At the r²SCAN level, hexagonal ZnSc₄N₃ [#194] shows a largest atomic magnetic moment of 0.04 μB, a volume magnetization μ_0M of 0.03 T and a magnitude of the spin polarisation P at the Fermi energy of 42 %.
At the r²SCAN level, monoclinic La₁₂Y₁₁ScO₂₄(O₂)₁₂ (010) [#8] shows a surface energy per unit area of 1.12 J/m².
According to r²SCAN, monoclinic La₂₈Pd₁₁As [#8] has a density of 6.89 g/cm^3, an energy above the convex hull of competing phases of 8 meV per atom, a cohesive energy of 4.52 eV atom⁻¹ and a Fermi-level density of states of 1.03 per eV per atom.
At the r²SCAN level, TbAsS [Pnma] shows a shear modulus of 61 GPa and an elastic modulus (E) of 149 GPa.
According to r2SCAN+rVV10, the (130) surface of Na5BaI7 [Cmcm] has a surface energy per unit area of 0.24 J/m².
At the GW (G₀W₀@r2SCAN) level, orthorhombic K₂PbTe₂ [#36] (start: r²SCAN) shows a calculated band gap E_g of 1.89 eV.
At the HSE level, tetragonal Li₄SrN₂ [#141] shows a calculated band gap E_g of 1.83 eV.
At the r²SCAN level, CaMg6Ga2 [C2/m] shows a magnetization M of 0.00 μ_B/atom.
According to r²SCAN, post-perovskite calcium iridate has a density of 8.24 g/cm^3, an energy above the convex hull of competing phases of -2 meV per atom, a cohesive energy of 5.45 eV atom⁻¹ and a Fermi-level density of states of 0.24 per eV per atom.
At the r²SCAN level, orthorhombic Sc₁₁Ga₂₀TcO₄₈ [#22] shows an enthalpy of formation of -2.60 eV atom⁻¹.
At the r2SCAN+rVV10 level, orthorhombic rubidium lead bromide [#63] shows an atomic volume of 35.4 Å³/atom.
According to r2SCAN+rVV10, the (101) surface of ZrTiAs [Pnma] has a surface energy per unit area of 2.06 J/m².
In experiments on CaNiAl9 (P63/mmc), the volume is 18.07 Å³/atom (diffraction). At the r²SCAN level, hexagonal CaNiAl₉ [#194] shows an atomic volume of 17.6 Å³/atom.
According to r2SCAN+rVV10, against HSE06's band edges, the Hᵢ defect in uzonite (tetraarsenic pentasulfide) has an ionisation energy of the defect's deepest level with respect to the closer band edge of 1.25 eV, a donor ionisation energy (E_C − E_D) of 1.27 eV, an E_A − E_V of 1.73 eV and a formation energy of H_i⁺ at the VBM of 0.07 eV.
According to revTPSS, SrMgAg5 [I-4m2] has a magnetization M of 0.00 μ_B/atom.
At the r²SCAN level, In8(BF6)(AsF6)7 [R-3] shows a density of 4.24 g/cm^3, an energy above the convex hull of competing phases of 374 meV per atom, a cohesive energy of 3.55 eV atom⁻¹ and a Fermi-level density of states of 0.20 per eV per atom.
At the r²SCAN level, triclinic Lu₈TiGe₃O₂₀ [#1] (spin-restricted) shows a calculated band gap E_g of 4.40 eV.
At the r²SCAN level, the (12-2) surface of HfZrO [P21/c] shows a surface energy per unit area of 2.04 J/m².
At the RPBE level, the (102) surface of Zn2TeS [I-42d] shows a RPBE-calculated hydrogen adsorption energy ΔE_H* of 1.56 eV.
At the r²SCAN level, orthorhombic YWB₄ [#71] shows a magnetization M of 0.00 μ_B/atom.
As measured, LuVO4 (I41/amd) has a bulk modulus of 147 GPa (powder, high-pressure X-ray diffraction in methanol-ethanol). At the r2SCAN, Reuss's bound at 300 K level, zircon lutetium orthovanadate shows a Reuss bulk modulus K_R at 300 K (r2SCAN) of 145.7 GPa.
At the r²SCAN level, orthorhombic Li₂PdO₂ (010) [#71] shows a surface energy per unit area of 0.74 J/m².
At the r²SCAN level, m-hafnium oxide shows a magnetization M of 0.00 μ_B/atom.
At the HSE level, CsLaZnTe3 [Cmcm] shows a magnetization M of 0.00 μ_B/atom.